DFT results

Crystal; Symmetry; System; Theory; Remark; Result; expt.
InCu; P63/mmc; ε_[1-100] = +3%, uniaxial; HSE06; doubtful: the k-mesh, or the interpolation on it, may be too coarse; lowest optical phonon frequency at Γ (imaginary shown as negative) 100.2 cm⁻¹; -
GaSiO3; P-31m; -; r2SCAN; -; "unit-cell parameter a 4.656 Å; lattice parameter c 6.082 Å; D_calc 4.241 g cm⁻³; mean NN distance 1.802 Å; shortest O–X distance (X in the first shell) 1.775 Å; maximum first-shell bond length around oxygen 1.910 Å"; -
gamma-Mg2GeO4; -; ε_[001] = +1.2%, uniaxial; PBEsol; -; "lowest optical phonon frequency at Γ (imaginary shown as negative) 199.9 cm⁻¹; directionally averaged lattice thermal conductivity κ_L at 300 K 29.25 W/m-K; phonon thermal conductivity perpendicular to the c-axis at 300 K 29.61 W/m-K; phonon thermal conductivity along the c-axis at 300 K 28.52 W/m-K; κ_l,avg (300 K, no isotope scattering) 30.38 W/m-K"; -
Mg3CuAl3Si2; P-62m; -; HSE06; doubtful: it includes the strain energy of another functional's geometry; ΔE_f -0.13 eV per atom; -
PtSnZr2S8; P3m1; cell parameters taken from Ti2SnPtS8; HSE06; -; theoretical electronic band gap 1.08 eV; -
ZnHg2PbS4; I-42m; -; r2SCAN+rVV10+SOC; -; theoretical electronic band gap 0.89 eV; -
ScZn2LiSe4; I-42m; P = 0.5 GPa; HSE06; -; lowest optical phonon frequency at Γ (imaginary shown as negative) 70.43 cm⁻¹; -
La6AsP2Sb3; C2/m; -; PET-MAD-S 1.6 (machine-learned potential); -; ΔE_f -1.64 eV per atom; -
SnCu3; P63/mmc; +2% (0001) biaxial strain; r2SCAN; -; lowest optical phonon frequency at Γ (imaginary shown as negative) 77.79 cm⁻¹; -
VRbBr6; C2/m; -; r2SCAN; doubtful; harmonic average of the effective mass of holes over crystal directions 0.816 m0; -
Ni2ZrSi2; I4/mmm; P = 7.5 GPa; WC; -; electronic density of states near the Fermi level (within about 0.2 eV) 0.593 states/eV per atom; -
MoWSi2C4; P3m1; uniaxial ε_[0001] = +2%, ε_⊥ = 0; HISS; -; "electronic density of states near the Fermi level (within about 0.2 eV) 0.228 states/eV per atom; strain energy 7.783 meV atom⁻¹; σ (uniaxial, tension positive) 10.98 GPa"; -
Ga2AlInSe6; Cm; -; PBEsol; -; "transverse wave speed c_T in a polycrystalline solid 2.159 km/s; θ_D from elastic constants 251.7 K"; -
ZrTi2S5Se; P3m1; -; HSE06+D3(BJ); -; theoretical electronic band gap 0.20 eV; -
GaInPAs; Pmm2; -; r2SCAN; without LO-TO splitting; highest phonon wavenumber at q = 0 (without LO–TO splitting) 343 cm⁻¹; -
rock-salt CdS; Fm-3m; -; rVV10; without LO-TO splitting; highest phonon wavenumber at q = 0 (without LO–TO splitting) 124 cm⁻¹; CdS (F-43m): highest zone-centre phonon = 246 cm⁻¹ (film, 4.1 nm, 100 K, in situ resonant Raman)
AgSr2LiO4; P4/mmm; -; r2SCAN; -; "directionally averaged lattice thermal conductivity κ_L at 300 K 5.637 W/m-K; phonon thermal conductivity perpendicular to the c-axis at 300 K 5.375 W/m-K; phonon thermal conductivity along the c-axis at 300 K 6.162 W/m-K; κ_l,avg (300 K, no isotope scattering) 5.701 W/m-K"; -
Hg3SSe2; C2/c; -; PBEsol; doubtful; "mean high-frequency relative permittivity 10.76; long-wavelength index of refraction (isotropic average) 3.281"; -
CuV5; Cmmm; -; r2SCAN; -; electronic density of states near the Fermi level (within about 0.2 eV) 1.006 states/eV per atom; -
Zr2ScMgN; P4/mmm; -; PET-MAD-S 1.6 (machine-learned potential); -; atomic volume 18.2 Å3/atom; -
Ba2ZnCdSn2; C2/m; -; PBEsol; -; K_0 37 GPa; -
Cu4AgZr; F-43m; -; r2SCAN; -; electronic density of states near the Fermi level (within about 0.2 eV) 0.523 states/eV per atom; -
BaPdAlSi2; I4mm; -; PBEsol; -; atomic volume 20.1 Å3/atom; -
GaAgFr2F6; Fm-3m; +0.75% (111) biaxial strain; HSE03; -; atomic volume 18.4 Å3/atom; -
Mo2YLaB2N2; P4mm; -; rev-vdW-DF2; -; electronic density of states near the Fermi level (within about 0.2 eV) 0.238 states/eV per atom; -
ordered Ba0.75Ca0.25Te; P4/mmm; -; PBEsol; -; theoretical smallest direct gap 1.360 eV; -
IrLa2; P-3m1; -; rev-vdW-DF2; -; atomic volume 33.8 Å3/atom; -
wurtzite-stannite Cu2MgSiS4; -; +1% (001) biaxial strain; PBEsol; -; "strain energy 1.638 meV atom⁻¹; mean biaxial stress (tension positive) 1.432 GPa"; -
TiWC2; Amm2; -; PBEsol; -; atomic volume 10.4 Å3/atom; -
FeV3O6; R3; -; HSE06; doubtful; theoretical electronic band gap 1.63 eV; -
Zn2Cd2MgS5; Imm2; ε_biax = +1% in the (001) plane, all other strains zero; HSEsol; -; "theoretical smallest direct gap 2.663 eV; strain energy 2.012 meV atom⁻¹; mean biaxial stress (tension positive) 1.432 GPa"; -
In2NAs; Pmc21; -; r2SCAN; -; ΔE_f -0.10 eV per atom; -